Simulation summary

## L12 Ni<sub>3</sub>Mn (Pm-3m, No. 221)
DFT-PBEsol results
density of states at the Fermi level: 1.057 states/eV per atom
spin polarisation near the Fermi level: 7.14 %
largest spin moment on one atom: 2.969 μB
measured: ordered moment = 3.2 μB (for Mn, ordered alloy)

## Mn<sub>2</sub>K<sub>2</sub>RbF<sub>7</sub> (I4/mmm, No. 139), +1.5% biaxial strain in the (001) plane, other dimensions held
vdW-DF results
remark: not the ground state
largest spin moment on one atom: 4.636 μB

## PbSnSeTe (Pmn2<sub>1</sub>, No. 31), at 6 GPa
B3LYP results
calculated smallest direct gap: 1.407 eV

## B1 hafnium(III) nitride
DFT-PBE results
volume: 11.7 Å³/atom
measured: volume = 11.53 Å³/atom (diffraction)

## Ni3Ag3Sn2 (Pmm2)
DFT (LDA) results
density of states within about 0.2 eV of the Fermi level: 0.602 states/eV per atom

## Fe<sub>2</sub>GeC<sub>4</sub> (Fd-3m, No. 227), on the lattice of Fe2GeO4
optB88-vdW results
density of states within about 0.4 eV of the Fermi level: 0.631 states/eV per atom
spin polarisation near the Fermi level: -8.46 %
largest spin moment on one atom: 1.544 μB

## Ti<sub>2</sub>ZrHfSe<sub>8</sub> (Pmm2, No. 25)
DFT (LDA) results
calculated band gap: 0.00 eV

## GeSi<sub>2</sub> (C2/m, No. 12), +3.6% uniaxial strain along [100]
GFN1-xTB (tight binding) results
lowest optical phonon at the zone centre (negative if imaginary): 89.55 cm⁻¹

## anatase titanium(IV) oxide, at 3 GPa
GFN1-xTB (tight binding) results
volume: 9.9 Å³/atom
measured: TiO2 (I41/amd) at ambient pressure: volume = 11.17 Å³/atom (diffraction)

## AgRbSe (F-43m, No. 216)
GW (G₀W₀@PBE) results
calculated band gap: 0.88 eV

## Hg4MgSeTe4 (I-4)
DFT-PBE results
lattice constant a: 10.34 Å
lattice constant c: 6.545 Å
density: 6.718 g/cm³
mean distance to the nearest neighbour: 2.776 Å
shortest distance from Mg to its first shell of neighbours: 2.814 Å
longest distance from Mg to its first shell of neighbours: 2.814 Å

## AlIn<sub>2</sub>As<sub>3</sub> (I-4m2, No. 119)
rev-vdW-DF2 results
lowest optical phonon at the zone centre (negative if imaginary): 46.28 cm⁻¹